Computed values

- Hg1 S4 Zn3 [#6], at 1.5 GPa: r2SCAN meta-GGA calculated lowest direct bandgap 1.692 eV
- Mn1 Se1 [#26], -2% uniaxial strain along [100]: GGA-PBE magnetic moment 0.00 μB per atom
- cubic RbGeI3, at 1 GPa: GGA-PBE V/N 40.8 Å3/atom [experimental value: RbGeI3 (Pm-3m) at ambient pressure: volume 43.07 Å³/atom (diffraction)]
- Cd1 O6 Si2 Zn1 [#8], -1.5% biaxial strain in the (010) plane: GGA-PBEsol longest center-to-vertex distance in the Zn coordination polyhedron 1.958 angstrom, strain component in the direction normal to (010) 1.013 %